We ran LDA on Hf3Ti2Ga3 [P63/mcm, no. 193] (-1.2% equibiaxial strain in (0001)) and found that its theoretical band gap is 0.00 eV.

We ran PBE on CsCl-type NiAl (+1% equibiaxial strain in (001)) and found that its theoretical band gap is 0.00 eV. When unstrained NiAl (CsCl structure, Pm-3m) is measured, the band gap is 0 eV (metallic, no gap).

We ran HSE06@PBE on Pb4PtO6 [R-3c] and found that its theoretical band gap is 1.33 eV.

We ran PBE0 on BaMg2Bi2 [P-3m1, no. 164] (+1.5% equibiaxial strain in (0001)) and found that its theoretical band gap is 1.53 eV.

When MnFeCo2Pt2Ni2 [P4/mmm, no. 123] (-1.2% equibiaxial strain in (001)) is calculated with r2SCAN, the theoretical band gap is 0.00 eV.

We ran HSE06 on LaScAl2O6 [R32] and found that its theoretical band gap is 5.65 eV.

We ran vdW-DF-cx on B20 RuSi (+3% axial strain in the [111] direction) and found that its theoretical band gap is 0.16 eV. When unstrained RuSi (P213) is measured, the band gap is 0.31 eV (activated resistivity).

We ran r2SCAN on PbCdGeS4 [I-4, no. 82] and found that its theoretical band gap is 2.28 eV.

We ran HSE06@PBE on ordered Ge0.75Si0.25O2 [P2/m, no. 10] (-1% equibiaxial strain in (100)) and found that its theoretical band gap is 4.44 eV.

We ran PBE on MnPdTe2 [P-3m1] (-1.5% uniaxial strain along [0001]) and found that its theoretical band gap is 0.00 eV.

We ran PBE0@PBE on fluorite CdF2 and found that its theoretical band gap is 5.72 eV. When it is measured, the band gap is 8.0 eV (approximate).

We ran r2SCAN0 on rhombohedral LaAlO3 [R-3c, no. 167] (-2% equibiaxial strain in (0001)) and found that its theoretical band gap is 6.45 eV. In experiments on unstrained LaAlO3 (perovskite, R-3c), the band gap is 5.6 eV.

When hexagonal Ag2O is calculated with LAK, the theoretical band gap is 0.00 eV. Measurements on Ag2O (Pn-3m) find a band gap of 1.2 eV (300 K).

When WS3 [P6/mmm, no. 191] (4 GPa) is calculated with PBEsol, the theoretical band gap is 0.00 eV.

When Cs2Au2I3Cl3 [Fmm2, no. 42] is calculated with HSE06@PBE, the theoretical band gap is 1.01 eV.

We ran HSEsol on MgTiO3 [R-3, no. 148] (lattice fixed to that of CdTiO3) and found that its theoretical band gap is 5.04 eV. Experiment gives unstrained MgTiO3 (geikielite, R-3) a band gap of 3.7 eV.

When WMo2VS8 [Pmm2] (-2.25% biaxial strain in the (100) plane, other dimensions held) is calculated with PBE, the theoretical band gap is 0.00 eV.

When YTaO4 [Cmmm, no. 65] is calculated with HSE06, the theoretical band gap is 4.17 eV. In the lab, YTaO4 (phase not stated) shows an optical gap of 5.2 eV (luminescence excitation spectrum).

When TaNbO5 [Pmn21, no. 31] is calculated with PBE, the theoretical band gap is 2.14 eV.

We ran HSE06@PBE on BaPSe3 [P21/c] (on the lattice of BaPS3) and found that its theoretical band gap is 2.87 eV.

We ran r2SCAN on Cd3TeO6 [P21/c, no. 14] (+2% equibiaxial strain in (001)) and found that its theoretical band gap is 1.05 eV.

We ran HSE06@PBE on Ba2SrSn3O9 [P4/mmm, no. 123] (+3% equibiaxial strain in (001)) and found that its theoretical band gap is 2.22 eV.

When LiInSe2 [P3m1, no. 156] is calculated with PBE+D3(BJ), the theoretical band gap is 0.24 eV. Measurements on LiInSe2 (Pna21) find a band gap of 2.86 eV.

When HfZrO4 [P-4m2] (-1.2% biaxial strain in the (100) plane) is calculated with PBEsol, the theoretical band gap is 4.15 eV.

We ran PBEsol on beta-Ge3N4 [P63/m] (+1% biaxial strain in the (0001) plane) and found that its theoretical band gap is 1.46 eV.

When Y3GaN4 [P3m1, no. 156] is calculated with HSE06@PBE, the theoretical band gap is 1.65 eV.

We ran optB88-vdW on Ti2WSi2Ge4 [C2, no. 5] (+1.6% axial strain in the [010] direction) and found that its theoretical band gap is 0.00 eV.

We ran HSE06@PBE on In2GaAlS6 [P-6m2, no. 187] (2 GPa) and found that its theoretical band gap is 1.44 eV.

When ordered In0.5Al0.5N [P3m1, no. 156] is calculated with revPBE, the theoretical band gap is 0.86 eV. Experimentally, In0.5Al0.5N (alloy, wurtzite, P63mc) has an optical gap of 2.56 eV (film, sputtered on sapphire, degenerate n-type 10^20-10^21 cm-3, Burstein-Moss shifted).

When CdCl2 [R-3m, no. 166] (+2% equibiaxial strain in (0001)) is calculated with PBE+D3(BJ), the theoretical band gap is 3.26 eV. In the lab, unstrained CdCl2 (R-3m) shows a band gap of 6.4 eV (single crystal, near-normal-incidence reflectance).

When WMoS2Se2 [P-6m2, no. 187] (-2.4% equibiaxial strain in (0001)) is calculated with HSE06@PBE, the theoretical band gap is 1.46 eV. In experiments on WMoS2Se2 (alloy, P63/mmc), the optical gap is 1.74 eV (nanostructure, UV-Vis absorbance).

When ordered MoS1.5Se0.5 [P3m1, no. 156] is calculated with LDA, the theoretical band gap is 0.62 eV. When MoS1.5Se0.5 (alloy, P63/mmc) is measured, the optical gap is 1.79 eV (1 layer, photoluminescence).